DFT (r2SCAN) predicts that Nb2CN(11-20) in R-3m (9.5 Å thick film) has a calculated band gap of 0.00 eV. PET-OMat-S (machine-learned potential) gives AlInB6P4Sb4 in Cm a bulk elastic modulus of 72 GPa. PBE+D3(BJ) gives a 2D slab of BiSbTe3 in R3m (N = 2 layers) an orientationally averaged effective hole mass (harmonic average) of 0.233 mₑ. DFT (LDA) predicts that Al6PN2As3 in P31m has a max. Γ phonon freq. (computed cell) of 633.1 1/cm and a mixing enthalpy with respect to P3m1 Al2PAs and P3m1 Al2NAs of -32.83 meV atom⁻¹. DFT (LDA) predicts that a 2D slab of Bi2ScSbSe2Te4 in Pm (layer count 1) (remark: doubtful) has a CBM depth below vacuum of 4.45 eV. In the lab, Ag3BO3 (R-3c) shows a = 9.878, c = 13.512 Å (diffraction). DFT (PBE) predicts that Ag3BO3 in R-3c has a unit-cell parameter a of 9.825 Å. DFT (PBEsol) predicts that oxygen on the fluorine site (O_F) in CrF2 in P2_1/c (4.17% O doping, -1.2% biaxial strain in the (100) plane) has a M_tot per cell of 47 μ_B and a max. atomic spin moment ms of 3.028 μ_B. DFT (PBEsol) gives Mn substituting for Sn (site 2 of 2) in SnGe2 in P3m1 (1 in 8) a unit-cell parameter a of 4.165 Å, a c-axis lattice parameter of 10.40 Å, a mean dopant-site bond length (CN = 4) of 2.413 Å and a relative change in volume per atom of -2.512 %.